First-principles data

| Formula | Space group | System | Method | Remark | Result | experimental value |
|---|---|---|---|---|---|---|
| Ta2AsP | P-6m2 | - | r²SCAN+SOC | - | N(E) within ~0.4 eV of EF 0.146 states/eV per atom | - |
| NbTaTiC3 | #156 | - | WC | - | N(E) within ~0.4 eV of EF 0.317 states/eV per atom | - |
| TiTaAlC | P-3m1 | neutral C vacancy (next to 6 Ta), 32-atom cell | DFT-PBEsol | - | N(E) within ~0.4 eV of EF 0.415 states/eV per atom | - |
| Ti4ZrHfN6 | #12 | - | DFT-r2SCAN | - | N(E) within ~0.4 eV of EF 0.370 states/eV per atom | - |
| Nb2InScS4Se4 | #8 | - | rev-vdW-DF2 | - | N(E) within ~0.4 eV of EF 0.262 states/eV per atom; InNbS2Se2–ScNbS2Se2 mixing energy (Pm endmembers as reference) 9.380 meV per atom | - |
| MoReS4 | - | neutral Mo vacancy in a sheet, 36-atom cell | DFT-PBE | - | N(E) within ~0.4 eV of EF 0.170 states/eV per atom | - |
| platinum ditelluride | #12 | - | DFT-PBE | - | N(E) within ~0.4 eV of EF 0.387 states/eV per atom; direction-averaged Drude plasma frequency 4.090 eV; mean ρ0 × λ over crystal directions 19.20 10⁻¹⁶ Ω m² | PtTe2 (P-3m1): plasma energy = 3.43 eV (in the basal plane, at 10 K, from infrared reflectivity, on a single crystal) |
| Nb3TaC3 | #160 | neutral C vacancy (VC) (site 1 of 3), +1.5% biaxial strain in the (0001) plane of the ordered structure, 28-atom supercell | DFT-PBE | - | N(E) within ~0.4 eV of EF 0.483 states/eV per atom | - |
| TaWN2 | Pmm2 | - | DFT-PBEsol | - | N(E) within ~0.4 eV of EF 0.384 states/eV per atom | - |
| Ru2CaBa3O9 | #164 | neutral Ba vacancy (VBa) (site 1 of 2), 30-atom simulation cell | DFT-PBE | doubtful | N(E) within ~0.4 eV of EF 0.557 states/eV per atom | - |
| SnPtSe4 | P-3m1 | neutral Sn-on-Se antisite (next to 3 Pt), 24-atom cell | PBE+D3(BJ) | doubtful: it relaxed to a cell whose proportions differ from the given one's by over 8% | N(E) within ~0.4 eV of EF 0.332 states/eV per atom | - |
| Si3C2Ge | #119 | N atom occupying a C lattice site (NC), dopant: N, 25% | DFT-PBE | - | N(E) within ~0.4 eV of EF 0.177 states/eV per atom | - |
| Heusler Co2MnSi | - | neutral Si vacancy (VSi), 32-atom simulation cell | DFT (LDA) | - | N(E) within ~0.4 eV of EF 0.551 states/eV per atom; spin polarization ratio near the Fermi energy 51.54 %; total magnetic moment per cell 36 μ_B; largest local spin magnetic moment μ_spin 2.681 μ_B | - |
| α-pentatantalum trisilicide | #140 | Ge atom occupying a Si lattice site (GeSi) (9-fold site), dopant: Ge, 8.33% | DFT-PBEsol | - | N(E) within ~0.4 eV of EF 0.370 states/eV per atom | - |
| MoTiN2 | #156 | - | DFT-PBE | doubtful: the average over energy may be far from the value at the Fermi level itself, and can even change the other way | N(E) within ~0.4 eV of EF 0.490 states/eV per atom | - |
| Sn2Si4C5Ge | #8 | - | DFT-PBEsol | - | N(E) within ~0.4 eV of EF 0.076 states/eV per atom | - |
| A15 trivanadium silicide | - | Zn atom occupying a Si lattice site (Zn_{Si}), dopant: Zn, 12.5% | LDA (VWN) | doubtful | N(E) within ~0.4 eV of EF 1.209 states/eV per atom | - |
| TiPrO3 | #167 | - | DFT (LDA) | - | N(E) within ~0.4 eV of EF 1.742 states/eV per atom; spin polarization ratio near the Fermi energy 82.58 %; largest local spin magnetic moment μ_spin 2.201 μ_B | TiPrO3 (phase not stated): ordered moment = 1.35 μB (for Pr, 7 K, neutron diffraction) |
| Nb3Ta2CN4 | #156 | - | DFT-PBE | - | N(E) within ~0.4 eV of EF 0.291 states/eV per atom | - |
| Ti6HfN7 | #139 | - | WC | - | N(E) within ~0.4 eV of EF 0.414 states/eV per atom | - |
| NbTaC2 | #166 | - | DFT-PBEsol | - | N(E) within ~0.4 eV of EF 0.340 states/eV per atom | - |
| W3CrMo2N6 | R3 | - | DFT-PBE | - | N(E) within ~0.4 eV of EF 0.536 states/eV per atom | - |
| WTiCN | #156 | Zr atom occupying a Ti lattice site (ZrTi), dopant: Zr, 11.1% | DFT (LDA) | - | N(E) within ~0.4 eV of EF 0.476 states/eV per atom; largest local spin magnetic moment μ_spin 0.003 μ_B | - |
| MoRu5 | P-6m2 | - | DFT-r2SCAN | - | N(E) within ~0.4 eV of EF 0.842 states/eV per atom | - |